Simulation summary

CaMg4Ag2Ge2 [P4/mmm] was studied in r2SCAN, where its crystal density equals 4.52 g/cm^3, its energy relative to competing phases equals 53 meV per atom, its cohesive energy (E$_{coh}$) equals 2.83 eV/atom and its Fermi-level density of states equals 0.25 per eV per atom.

Li3TlTiSe4 [P-43m] was studied in HSE06, where its calculated direct band gap equals 3.25 eV.

RbTlO2 [R-3m] was studied in r2SCAN, where its net magnetic moment μ equals 0.0 μ_B/atom.

Measurements on HgIn2Se4 (I-4) find a band gap of 1.45 eV. Within HSE06, HgIn2Se4 [Pc] is found to have a calculated band gap of 1.5 eV.

the Zr-Bi compound ZrBi [Cmcm, no. 63] was studied in r2SCAN+rVV10, where its ΔE$_f$ equals -0.5 eV/atom.

Within r2SCAN, HfNb4Mo [P-3m1] is found to have a ΔE$_f$ of 0.0 eV/atom.

Within r2SCAN, B$_3$Na$_2$O$_6$Rb [Cc, no. 9] is found to have a clamped-ion dielectric permittivity ε(∞) of 2.31, a minimum optical vibrational frequency of 50 cm⁻¹, an ω$_{max}$(Γ) with LO–TO splitting of 1561 cm⁻¹ and an inverse effective dielectric constant (1/ε$_∞$ − 1/ε_0) of 0.261.

Within r2SCAN+rVV10, lithium barium germanide (Li$_2$BaGe) [Pmmn, no. 59] is found to have a crystal density of 3.76 g/cm^3, an energy relative to competing phases of -19 meV per atom, a cohesive energy (E$_{coh}$) of 2.86 eV/atom and a Fermi-level density of states of 0.08 per eV per atom.

rubidium tetraperoxotantalate [I$\bar{4}$2m, no. 121] was studied in r2SCAN, where its calculated direct band gap equals 4.10 eV.

Within r2SCAN, AsPRu [Pmn2$_1$, no. 31] is found to have an ε$_{elec}$ from r2SCAN of 18.57.

lithium strontium tin antimonide (Li$_2$Sr$_3$SnSb$_4$) [I$\bar{4}$2d, no. 122] was studied in r2SCAN, where its volume per atom equals 29 Å^3/atom.

Within r2SCAN+rVV10, Pb2IF3 [P4/nmm] is found to have a crystal density of 7.63 g/cm^3, an energy relative to competing phases of 12 meV per atom and a cohesive energy (E$_{coh}$) of 3.85 eV/atom.

lithium beryllium arsenide (LiBeAs) [P4/nmm, no. 129] (temperature: 300, grain: 50) was studied in r2SCAN, where its LTC in the direction of easiest heat flow at room temperature from the phonon Boltzmann equation at the r2SCAN level equals 10.53 W/m-K, its κ$_L$ (avg., isotopically pure, 300 K, r2SCAN-BTE) equals 8.65 W/m-K, its four-phonon contribution to the total scattering rate of heat-carrying phonons at room temperature (BTE, r2SCAN) equals 9 %, its phonon mean free path at 50% cumulative lattice thermal conductivity at room temperature (BTE, r2SCAN) equals 19.2 nm, its κ$_{lat}$ along the a axis at room temperature from the phonon Boltzmann equation in r2SCAN equals 10.53 W/m-K and its phonon thermal conductivity along b at room temperature from r²SCAN Boltzmann transport calculations equals 10.53 W/m-K.

strontium calcium tin sulfide (Sr$_3$Ca$_2$SnS$_6$) [P1, no. 1] (gap: HSE06, wavelength: 589, thickness: 500) was studied in r2SCAN with independent particles and HSE06's gap, where absorption reaches 1 per μm (remark: by direct transitions alone, 0.27 eV above the indirect gap), where its optical absorption edge taken at α = 1 μm⁻¹ equals 2.75 eV.

BeAs2 [C2221] was studied in HSE06, where its calculated band gap equals 1.6 eV.

the Ca-Mg-Cd compound CaMgCd$_2$ [Fm$\bar{3}$m, no. 225] was studied in r2SCAN, where its calculated band gap equals 0.0 eV.

the Re-Pd compound Re$_3$Pd [P6$_3$/mmc, no. 194] was studied in anisotropic Eliashberg theory in r2SCAN, where its anisotropic Migdal–Eliashberg critical temperature T$_c$ calculated with r²SCAN equals 0.2 K.

gallium rhodium oxide (GaRhO$_3$) [R3c, no. 161] was studied in DD-r2SCANH with spin-orbit coupling, where its calculated band gap equals 3.1 eV.

Within r2SCAN, TaNb2InC2 [R3m] is found to have a net magnetic moment μ of 0.0 μ_B/atom.

ZrRuRhSn [F-43m] was studied in r2SCAN, where its ΔE$_f$ equals -0.7 eV/atom.

Within linear response in r2SCAN, lithium palladium copper silicide (LiPdCuSi) [F$\bar{4}$3m, no. 216] is found to have an electron-phonon coupling strength of 0.46.

potassium carbide (KC$_3$) [P$\bar{3}$m1, no. 164] was studied in r2SCAN, where its net magnetic moment μ equals 0.0 μ_B/atom.

Within the Wannier-Mott model (on r2SCAN's masses and permittivity), CuF$_2$O$_3$Re [P2$_1$/m, no. 11] is found to have an exciton Bohr radius (Wannier-Mott model) of 7.1 Å and an excitonic binding energy E$_B$ from the Mott–Wannier model of 0.117 eV.

lanthanum nitride (LaN$_3$) [C2/m, no. 12] was studied in PBE, where its volume per atom equals 15 Å^3/atom.